When monoclinic SnWO5 in Pm is calculated with PBE, the a-axis lattice constant is 3.814 angstrom, the unit-cell parameter b is 3.789 angstrom, the c-axis lattice parameter is 6.817 angstrom, the crystallographic density D_x is 6.508 g/cm³, the average distance from each atom to its closest neighbor is 1.903 angstrom and the average distance from Sn to its 5 nearest neighbors is 2.067 angstrom.

We ran PBEsol on an As_Ge center in tetragonal PbSiGe2 in P-4m2 (1 in 16) and found that its a-axis lattice constant is 4.158 angstrom, its c-axis lattice parameter is 6.012 angstrom, its doped-site bond distance d_avg, averaged over the 4 nearest neighbours is 2.616 angstrom and its atomic volume change ΔΩ/Ω_0 is 0.487 %.

We ran PBE on monoclinic Ti3CuAl2 in P2/m and found that its a-axis lattice constant is 4.822 angstrom, its unit-cell parameter b is 2.859 angstrom, its c-axis lattice parameter is 6.778 angstrom, its crystallographic density D_x is 4.640 g/cm³, its average distance from each atom to its closest neighbor is 2.709 angstrom and its β (conventional cell) is 91.10 °.

We ran PBE on K2TaNbO6 in P4mm and found that its a-axis lattice constant is 5.675 angstrom, its c-axis lattice parameter is 4.105 angstrom, its crystallographic density D_x is 5.627 g/cm³, its average distance from each atom to its closest neighbor is 2.121 angstrom and its average distance from K to its 12 nearest neighbors is 2.860 angstrom.

When a N_O center (next to 2 Hf and 1 Sn) in orthorhombic HfSnO4 in Cmmm (under -0.8% of biaxial strain in the (010) plane ({110} on the underlying tetragonal axes), 6.25% N) is calculated with PBEsol, the a-axis lattice constant is 6.720 angstrom, the unit-cell parameter b is 6.851 angstrom, the c-axis lattice parameter is 3.169 angstrom, the doped-site bond distance d_avg, averaged over the 3 nearest neighbours is 2.098 angstrom and the atomic volume change ΔΩ/Ω_0 is 0.127 %.

When trigonal Se in P3_121 is calculated with PBE+D3(BJ), the a-axis lattice constant is 4.063 angstrom and the c-axis lattice parameter is 5.135 angstrom. As measured, it has a = 4.36, c = 4.95 Å (298 K, crystalline).

When a Mn_Ti center (site 1 of 2) in monoclinic Ti3NbSi8 in Cm (1 in 6) is calculated with PBE, the a-axis lattice constant is 7.054 angstrom, the unit-cell parameter b is 7.184 angstrom, the c-axis lattice parameter is 7.034 angstrom, the doped-site bond distance d_avg, averaged over the 10 nearest neighbours is 2.614 angstrom and the atomic volume change ΔΩ/Ω_0 is -1.007 %.

When rhombohedral WRu in R-3m is calculated with PBEsol, the a-axis lattice constant is 2.748 angstrom, the c-axis lattice parameter is 13.39 angstrom, the crystallographic density D_x is 16.21 g/cm³, the average distance from each atom to its closest neighbor is 2.738 angstrom and the minimum distance between any two atoms is 2.738 angstrom.

We ran PBE+D3(BJ) on Cl substituting for S (site 3 of 3) in TiMoS3Se in P3m1 (1 in 12) and found that its a-axis lattice constant is 3.252 angstrom, its c-axis lattice parameter is 12.07 angstrom, its doped-site bond distance d_avg, averaged over the 3 nearest neighbours is 2.512 angstrom and its atomic volume change ΔΩ/Ω_0 is 0.902 %.

When monoclinic ordered In2.5Al0.5N2As in Cm is calculated with PBEsol, the a-axis lattice constant is 6.412 angstrom, the unit-cell parameter b is 11.23 angstrom and the c-axis lattice parameter is 6.443 angstrom.

We ran r2SCAN+D3(BJ) on a Bi_Se center (site 1 of 4) in monoclinic Pt3TeSSe4 in Cm (1 in 12) and found that its a-axis lattice constant is 12.19 angstrom, its unit-cell parameter b is 3.797 angstrom, its c-axis lattice parameter is 8.499 angstrom, its doped-site bond distance d_avg, averaged over the 3 nearest neighbours is 2.745 angstrom and its atomic volume change ΔΩ/Ω_0 is 1.061 %.

When rhombohedral Hf4CN3 in R-3m is calculated with PBEsol, the a-axis lattice constant is 3.204 angstrom and the c-axis lattice parameter is 31.33 angstrom.

We ran r2SCAN+rVV10 on 2H-MoTe2 in P6_3/mmc and found that its a-axis lattice constant is 3.546 angstrom and its c-axis lattice parameter is 14.20 angstrom. In experiments on it, a = 3.52, c = 13.97 Å (hexagonal).

We ran PBE on WMoSi4 in Cmmm and found that its a-axis lattice constant is 4.558 angstrom, its unit-cell parameter b is 7.871 angstrom, its c-axis lattice parameter is 4.560 angstrom, its crystallographic density D_x is 7.960 g/cm³, its average distance from each atom to its closest neighbor is 2.608 angstrom and its minimum distance between any two atoms is 2.598 angstrom.

We ran PBEsol on Pt2GeSi in P21 and found that its a-axis lattice constant is 4.918 angstrom, its unit-cell parameter b is 4.630 angstrom, its c-axis lattice parameter is 5.925 angstrom, its crystallographic density D_x is 13.18 g/cm³, its average distance from each atom to its closest neighbor is 2.432 angstrom and its β (conventional cell) is 113.5 °.

We ran PBEsol on a (110)-oriented film of PtCdPb (about 9 Å thick) and found that its a-axis lattice constant is 4.603 angstrom, its unit-cell parameter b is 6.509 angstrom, its average distance from each atom to its closest neighbor is 2.757 angstrom and its thickness between the outermost atoms is 7.166 angstrom.

When orthorhombic HfTi2GeO8 in Cmm2 is calculated with PBEsol, the a-axis lattice constant is 6.483 angstrom, the unit-cell parameter b is 6.547 angstrom and the c-axis lattice parameter is 6.011 angstrom.

When a Zn_In center in rhombohedral YInAlGaO6 in R3 (1 in 4) is calculated with PBEsol, the a-axis lattice constant is 5.256 angstrom, the c-axis lattice parameter is 13.26 angstrom, the doped-site bond distance d_avg, averaged over the 6 nearest neighbours is 2.153 angstrom and the atomic volume change ΔΩ/Ω_0 is -0.915 %.

We ran PBEsol on a Nb_Zr center in rhombohedral Zr2Rh4AlPb in R-3m (1 in 8) and found that its a-axis lattice constant is 4.466 angstrom, its c-axis lattice parameter is 22.82 angstrom, its doped-site bond distance d_avg, averaged over the 7 nearest neighbours is 2.647 angstrom and its atomic volume change ΔΩ/Ω_0 is -0.367 %.

When monoclinic ordered GaP0.25As0.5Sb0.25 in Cm is calculated with PBE, the a-axis lattice constant is 13.61 angstrom, the unit-cell parameter b is 4.106 angstrom, the c-axis lattice parameter is 7.114 angstrom, the crystallographic density D_x is 4.934 g/cm³, the average distance from each atom to its closest neighbor is 2.459 angstrom and the β (conventional cell) is 100.0 °.

When orthorhombic NiAs in Cmc2_1 is calculated with PBEsol, the a-axis lattice constant is 10.79 angstrom, the unit-cell parameter b is 6.223 angstrom, the c-axis lattice parameter is 4.956 angstrom, the crystallographic density D_x is 8.002 g/cm³, the average distance from each atom to its closest neighbor is 2.386 angstrom and the minimum distance between any two atoms is 2.384 angstrom. In the lab, it shows a = 10.857, b = 6.268, c = 5.034 Å (diffraction, on the paper's own axes). In the lab, NiAs (niccolite, P63/mmc) shows a density of 7.784 g/cm³ (298 K).

When tetragonal IrPtO4 in P-42_1m is calculated with PBE, the a-axis lattice constant is 4.571 angstrom, the c-axis lattice parameter is 6.395 angstrom, the crystallographic density D_x is 11.22 g/cm³, the average distance from each atom to its closest neighbor is 1.992 angstrom and the minimum distance between any two atoms is 1.978 angstrom.

When trigonal ScIn2Al3N6 in P31m is calculated with PBEsol, the a-axis lattice constant is 5.685 angstrom, the c-axis lattice parameter is 5.435 angstrom, the crystallographic density D_x is 4.798 g/cm³, the average distance from each atom to its closest neighbor is 1.948 angstrom and the minimum distance between any two atoms is 1.873 angstrom.

We ran r²SCAN on a Bi_Sn center (site 2 of 2) in trigonal ordered Ge0.5SiSn0.5C in P3m1 (16.7% Bi) and found that its a-axis lattice constant is 3.511 angstrom, its c-axis lattice parameter is 17.78 angstrom, its doped-site bond distance d_avg, averaged over the 4 nearest neighbours is 2.383 angstrom and its atomic volume change ΔΩ/Ω_0 is 1.609 %.